compound; space group; system; measured; theory; volume [Å³/atom]
SrAsH; No. 11; -0.8% biaxial strain parallel to (010); -; r²SCAN; 22.1
B1 calcium monotelluride; -; -2.4% biaxial strain parallel to (001); unstrained CaTe (Fm-3m): volume 31.93 Å³/atom (diffraction); PBEsol+D3(BJ); 28.5
Cu2Pt; No. 12; -; -; r²SCAN+rVV10; 12.7
Cd2ZnMg2O5; No. 44; -; -; r²SCAN; 13.4
CsLiGeF6; P312; -1.5% biaxial strain in the (0001) plane; -; r²SCAN; 16.4
Zn3S2Se; R3m; -; -; Stillinger-Weber (force field); 20.9
2H-AlAuO2; No. 194; -; -; r²SCAN-L; 11.3
In3GaAl2Sb6; P-4m2; -; -; PBEsol; 31.6